With GFN1-xTB (tight binding), we obtain for a sheet of Mo2SSe3 (+3% uniaxial strain along a shortest lattice vector) a calculated Eg^dir of 1.208 eV.
Calculations on Ag₂ClBr (space group Imma) (+1.2% isotropic strain within the (001) plane) with GGA-PBE yield a calculated electronic band gap of 0.64 eV.
With PET-OMat-S (machine-learned potential), we obtain for Sr₂TiMnO₆ (space group P4/mmm) (at 4 gigapascals) (remark: not the ground state) a cell volume per atom of 11.6 Å³ per atom.
With MACE-MPA-0 (machine-learned potential), we obtain for CeMoSi (space group P4/nmm) a formation energy of -0.41 eV/atom.
With revTPSS, we obtain for Mn₃Ge (space group P6₃/mmc) (remark: doubtful) a mean density of states in a window of roughly ±0.2 eV centred on EF of 0.735 states/eV per atom and a near-EF spin polarization of -10.57 %.
Calculations on a two-dimensional structure of W₂MoS₅Se (uniaxial strain εxx = -1%, x ∥ shortest lattice vector) with GFN1-xTB (tight binding) yield an E_strained − E_unstrained of 0.976 meV/atom and a uniaxial stress as force per unit width (positive for tension) of -1.048 N/m.
Calculations on Ga3Al2N5 (space group R3m) (+1.5% biaxial strain in the (0001) plane, other dimensions held) with GGA-PBEsol yield an electron band mass of 0.20 m₀.
Calculations on zinc-blende InSb (space group F-43m) (-0.8% uniaxial strain along [111]) with CHGNet 0.3.0+D3(BJ) (machine-learned potential) yield a cell volume per atom of 35.3 Å³ per atom. As measured, unstrained InSb (F-43m) has a volume of 33.85 Å³/atom (diffraction).
Calculations on Cd₃SSe₂ (space group Immm) with GGA-PBEsol yield a K0 of 75 GPa.
With SevenNet-0 (machine-learned potential), we obtain for Li₂IrOsO₆ (space group R3̄) (remark: without LO-TO splitting) a highest optical phonon frequency at Γ of 669 cm⁻¹.
Calculations on Li₆O₂ClBr (space group P4/mmm) with PBEsol+D3(BJ) yield a formation energy of -2.02 eV/atom.
With GGA-PBE, we obtain for Y₄HfZrO₁₀ (space group Amm2) (+0.75% isotropic strain within the (100) plane) an a of 10.86 Å, a lattice parameter b of 4.148 Å, a unit-cell parameter c of 11.31 Å, a theoretical density of 5.120 g/cm^3, an average nearest-neighbor distance ⟨dNN⟩ of 2.135 Å and a d_min(Y–first shell) of 2.206 Å.